trigonal MoP [No. 156], Te-for-P substitution, 1 in 18 by LDA -> density of states within about 0.4 eV of the Fermi level 0.402 states/eV per atom
trigonal Al2NP(11-20) surface [No. 156], 8.6 Å film by PBEsol -> electron affinity 3.97 eV
orthorhombic Ga2AlNP2 [No. 44] by PET-OMat-S (machine-learned potential) -> elastic Debye temperature 503.7 K
HfZrO4 [Cmmm], La substituting for Zr, 1 in 4 by PBEsol (remark: doubtful) -> calculated widest gap near the Fermi level 3.916 eV
trigonal Hf3Ru3BiAs2 [No. 143], neutral As vacancy (next to 6 Hf and 3 Ru), 27-atom cell, from the pure elements by PBE (remark: doubtful: it includes the strain energy of another functional's geometry) -> formation energy 2.25 eV
orthorhombic ordered Mg0.25Zn0.75O [No. 38] by HSE06@PBE -> calculated band gap 3.11 eV [lab value: Mg0.25Zn0.75O (alloy, wurtzite, P63mc): band gap = 3.8 eV (film, 300 K, optical absorption)]
monoclinic ordered InP0.75As0.25(010) surface [No. 8], 4.2 Å film by PBEsol -> surface energy 0.51 J/m2
1T-Nb2CS2 [No. 164], nanosheet, 3 layers by r2SCAN -> work function 5.71 eV
orthorhombic MgCuAl2(001) surface [No. 63], 14.2 Å film by PBE -> surface energy 1.38 J/m2
orthorhombic Sr2PdO3 [No. 71] by HSE06@PBE -> calculated band gap 1.90 eV
rhombohedral ordered Sc0.75Al0.25N(11-20) surface [No. 166], 4.7 Å film by LDA -> ionization potential 3.43 eV
Ge2SeTe [Cm], (010) surface, 8.1 Å film by HSE06@PBE -> electron affinity 3.92 eV
monoclinic Sn2GeSeTe2(010) surface [No. 11], 4.3 Å film by PBE -> mean distance to the nearest neighbour 2.790 Å, distance between the film's outermost nuclei 2.349 Å, shortest distance between two atoms 2.575 Å
B3 ZnO, Al-for-Zn substitution, 1 in 16 by PBE (remark: doubtful) -> substitution energy -3.09 eV
monoclinic SnGe4STe4 [No. 8], neutral Te vacancy (site 4 of 4), 30-atom cell, from the pure elements by PBE -> formation energy 2.23 eV
CaBi2 [Cmcm], (001) surface, 9.1 Å film by r2SCAN (remark: doubtful) -> density of states within about 0.2 eV of the Fermi level 0.486 states/eV per atom
Hf2SnSiO8 [Cmm2], neutral O vacancy (site 4 of 4), 24-atom cell by r2SCAN -> mean outward shift of the defect site's first shell of neighbours -0.056 Å, largest shift of a host atom 0.412 Å
tetragonal BaFeCoAs2(100) surface [No. 119], 5.9 Å film by optB86b-vdW (remark: doubtful) -> work function 3.79 eV
Cs2Y2Hg2Se5S [Amm2] by vdW-DF-cx -> volume 29.7 Å³/atom
t-HfO2(100) surface, 9.0 Å film by HSE06@PBE -> electron affinity 1.46 eV [lab value: HfO2 (phase not stated): electron affinity = 2.5 eV]
Si3N4, (0001) film, about 7 Å thick, with As for the outermost N by PBE+D3(BJ) -> ionization potential 5.31 eV
rhombohedral ordered AlP0.5As0.5(11-20) surface [No. 160], 11.9 Å film by PBE -> electron affinity 4.36 eV
orthorhombic Ir2Co3 [No. 71] by PBE -> density of states within about 0.2 eV of the Fermi level 1.299 states/eV per atom, spin polarisation near the Fermi level -28.33 %, largest spin moment on one atom 1.657 μB
SnSi3 [C2/m], (100) surface, 13.2 Å film, hydrogen-capped by LAK -> electron affinity 3.45 eV
1T-TiSe2 [No. 164] by PBE+rVV10L (remark: doubtful: it includes the strain energy of another functional's geometry) -> formation energy -1.12 eV/atom
trigonal SnGe2S3 [No. 156] by PBEsol -> lattice constant a 3.845 Å, lattice constant c 9.652 Å, density 4.839 g/cm³, mean distance to the nearest neighbour 2.647 Å, shortest distance between two atoms 2.598 Å
Mg2Fe2Cl2I5Br, sheet by r2SCAN (remark: doubtful) -> electron affinity 4.98 eV
orthorhombic InGa2P2As(100) surface [No. 44], 4.0 Å film by PBE -> mean distance to the nearest neighbour 2.378 Å, distance between the film's outermost nuclei 2.683 Å, shortest distance between two atoms 2.312 Å
monoclinic GeSi2N4 [No. 6], neutral Ge vacancy (site 2 of 2), 28-atom cell, from the pure elements by PBEsol -> formation energy 9.33 eV
rhombohedral LiFe6Si4 [No. 166] by PBEsol -> density of states within about 0.4 eV of the Fermi level 0.698 states/eV per atom, spin polarisation near the Fermi level -61.51 %, largest spin moment on one atom 1.526 μB
GaSb-I(110) surface, 6.6 Å film by PET-OMat-S (machine-learned potential) -> surface energy 0.46 J/m2
rhombohedral BaNiSe2 [No. 166], neutral Se vacancy, 32-atom cell by PBEsol (remark: doubtful: the moment doesn't fit the electron count, so bands are partly filled on this k-mesh) -> net spin moment of the cell 5.747 μB, largest spin moment on one atom 1.129 μB